First-principles data

HSE06 run on NbMoSi4 (space group C2/m) finished: average volume per atom = 13.9 Å3/atom
PBEsol run on SnPb2CGe2 (space group I-4m2) finished: average volume per atom = 26.0 Å3/atom
r²SCAN-L run on ScSi (scandium monosilicide) (space group No. 62) finished: average volume per atom = 17.9 Å3/atom
MS-PBEl run on Ga2AlN2P (space group P3m1) finished: average volume per atom = 13.9 Å3/atom
r²SCAN run on MgCdV2O7 (space group No. 5) finished: average volume per atom = 13.0 Å3/atom
LDA run on SrAl2O4 (space group C2) finished: average volume per atom = 13.3 Å3/atom; vs lab value: SrAl2O4 (P21): volume = 13.71 Å³/atom (diffraction)
PBEsol run on double perovskite Ba2ScNbO6 finished: average volume per atom = 13.7 Å3/atom
PBEsol run on Ga2Al2N3P (space group Cm) finished: average volume per atom = 13.0 Å3/atom